At the HSE06 hybrid DFT level, a Sn_Zn center (8-fold site) in BaMg₆Zn₄ (P-6m2, no. 187) (sublattice concentration 1/12) shows a substitution energy of -0.63 eV.
According to DFT (PBEsol), a Pb_Cu center in Pt₇Cu (Fm-3m, no. 225) (sublattice concentration 1/4) (remark: doubtful) has a substitution energy of 0.40 eV.
Experimentally, undoped Mg2PN3 (Cmc21) has a band gap of 5.0 eV (powder, diffuse reflectance). According to r2SCAN+rVV10, Ti substituting for Mg in Mg2PN3 (Cmc21) (1 in 12) has a computed widest gap near the Fermi level of 2.404 eV and a computed gap between filled and empty levels of 0.870 eV.
At the BEEF-vdW level, P substituting for Se in CaCu2Sb2O4Se2 (P-1) (1 in 8) (remark: doubtful: it includes the strain energy of another functional's geometry) shows a substitution energy of 1.02 eV.
At the HSE06 hybrid DFT level, YbFe₄Ge₂ (P4₂/mnm, no. 136) shows a net moment of 1.54 μB/atom.
At the r2SCAN+rVV10 level, the (001) surface of YGe (I41/amd) (10.6 Å film) shows a work function of 2.70 eV.
According to HSE12, a v_Sn× center (4-fold site) in Co₃Sn₇ (Im-3m, no. 229) (40 atoms/cell) has a density of states within about 0.4 eV of the Fermi level of 0.285 states/eV per atom.
According to r2SCAN meta-GGA, a v_Co× center (next to 8 Co and 4 Nb) in TaNbCo₅Ni (P4/mmm, no. 123) (pure-element reservoirs, 32-atom supercell) (remark: doubtful: the cells may be in different spin or electronic states, so their differences needn't come from the stated change) has a defect formation energy of 0.99 eV.
According to SOGGA, double perovskite Sr₂LuNbO₆(010) surface (film 11.6 angstroms in thickness) has an electron affinity of 2.46 eV.
According to DFT (PBEsol), the (110) surface of NdN (Fm-3m) (3.5 Å film) has a net moment of 1.50 μB/atom.
According to DFT (PBEsol), Cs₂GeBr₅I (I4mm, no. 107) has a bulk modulus of 11 GPa.
According to r2SCAN meta-GGA, ScFeC₂(100) surface (P4/nmm, no. 129) (film 6.6 angstroms in thickness) has a density of states within about 0.2 eV of the Fermi level of 0.327 states/eV per atom, a spin polarisation near the Fermi level of -8.25 % and a largest spin moment on one atom of 2.882 μB.
According to EAM (force field), FePdNi₄(100) surface (C2/m, no. 12) (film 15.1 angstroms in thickness) has a surface energy of 1.90 J/m2.
According to r2SCAN+rVV10, the (001) surface of rock-salt TaC (Fm-3m) (8.9 Å film) has a density of states within about 0.2 eV of the Fermi level of 0.276 states/eV per atom.
At the r2SCAN meta-GGA level, Pd₈Cu₂In(100) surface (C2/m, no. 12) (film 13.2 angstroms in thickness) shows a surface energy of 1.76 J/m2.
At the WC level, AgInSeTe(010) surface (Cc, no. 9) (film 13.3 angstroms in thickness) (remark: doubtful: it includes the strain energy of another functional's geometry) shows a surface energy of 0.33 J/m2.
At the OFR2 level, a W_Mn× center in WMn₂ (Fd-3m, no. 227) (24 atoms/cell) shows a density of states within about 0.4 eV of the Fermi level of 1.238 states/eV per atom.
At the r2SCAN meta-GGA level, alpha-CaB₂H₈ (Fddd, no. 70) shows a lattice constant a of 7.368 Å, a lattice constant b of 8.714 Å and a lattice constant c of 12.89 Å.
At the HISS level, the (110) surface of B2PAs (I-42d) (9.8 Å film) shows an ionization energy of 6.20 eV.
At the HSE06 hybrid DFT level, Zr₅Ru₄Cu(101) surface (P4/mmm, no. 123) (film 12.6 angstroms in thickness) shows a computed band gap of 0.00 eV.
At the DFT (PBEsol) level, SrAgGe₃ (I4mm, no. 107) shows a density of states within about 0.4 eV of the Fermi level of 0.291 states/eV per atom.
According to r2SCAN+SOC, Ti₆CuGa₂ (P-62m, no. 189) has a density of states within about 0.4 eV of the Fermi level of 1.051 states/eV per atom.
According to HSE06 hybrid DFT, a Pb_Al center (site 2 of 3) in GaAl₂P₃ (Pmm2, no. 25) (sublattice concentration 1/8) has a computed widest gap near the Fermi level of 1.155 eV and a computed gap between filled and empty levels of 0.000 eV.
According to r2SCAN meta-GGA, Ru₂CoNi(11-20) surface (P-6m2, no. 187) (film 6.5 angstroms in thickness) has a net moment of 0.79 μB/atom.
At the DFT (PBEsol) level, PdPtGe(10-10) surface (P6₃mc, no. 186) (film 10.6 angstroms in thickness) shows a work function of 4.84 eV.
According to r2SCAN meta-GGA, a neutral Zn vacancy in LaPdCuZn (R3m) (32-atom cell) has a mean outward shift of the defect site's first shell of neighbours of -0.050 Å and a largest shift of a host atom of 0.107 Å.
At the vdW-DF3-opt2 level, a v_Se× center in Bi₃Se₃O (P6₃/m, no. 176) (pure-element reservoirs, 28-atom supercell) (remark: doubtful: it includes the strain energy of another functional's geometry) shows a defect formation energy of 1.53 eV.
At the optPBE-vdW level, ordered Al₀.₂₅Ga₀.₇₅Te₀.₇₅S₀.₂₅ (Cm, no. 8) shows a computed band gap of 0.80 eV.
According to HSE06 hybrid DFT, ordered TaPtSi₀.₂₅Ge₀.₇₅ (Pm, no. 6) has a computed band gap of 0.00 eV.
At the LAK level, the (110) surface of half-Heusler ZrPdGe (F-43m) (10.8 Å film) (remark: doubtful: the gap is so narrow that the bands may be crossed or inverted) shows a computed band gap of 0.08 eV.
According to r2SCAN meta-GGA, a v_Zr× center (next to 6 Bi, 1 Hf and 3 Zr) in ordered Hf₀.₂₅Zr₀.₇₅Bi (Pmmn, no. 59) (pure-element reservoirs, 32-atom supercell) has a defect formation energy of 2.21 eV.
At the SevenNet-l3i5+D3(BJ) (machine-learned potential) level, an Au_Mg center in Rb₃MgH₅ (I4/mcm, no. 140) (sublattice concentration 1/4) shows a substitution energy of 0.74 eV.